Simulation summary

Formula; Space group; System; Theory; Remark; Result; measured
B31 NiSi; -; -; DFT-PBEsol; -; formation enthalpy -0.59 eV per atom; formation enthalpy = -20.6 kcal/mol (298 K)
SnZnO₂; P4mm; under an applied pressure of 2 GPa; GLLB-SC; -; computed electronic band gap 2.44 eV; -
BiCsF₆; R-3; biaxial ε∥ = -0.5%, (0001) plane; HSE06@PBE; -; computed minimum vertical band gap 5.072 eV; -
Bi₂TeI; R-3m; -; PBE+D3(BJ); -; "unit cell dimension a 4.394 Å; c-axis length 52.55 Å; ρ 7.626 g/cm³; mean NN distance 3.107 Å; minimum distance from Bi to its nearest neighbors 3.042 Å; longest Bi bond length in the first coordination shell 3.278 Å"; a = 4.38 Å (XRD)
NbWS3Te; Pmm2; +2.4% uniaxial strain along [001]; vdW-DF-cx; doubtful; N(E) within ~0.4 eV of EF 0.446 states/eV per atom; -
PbCsBrCl₂; P4/mmm; -; DFT-PBEsol; -; formation enthalpy -1.49 eV per atom; -
löllingite-type RuAs₂; -; biaxial ε∥ = +2.4%, (001) plane; DFT-PBE; without LO-TO splitting; maximum zone-center phonon frequency (no LO-TO splitting) 269 cm-1; -
Ga3O4; Fd-3m; on the lattice of Co3O4; DFT-PBE; -; "mean NN distance 1.908 Å; average Ga-site bond length (first coordination sphere) 1.933 Å"; -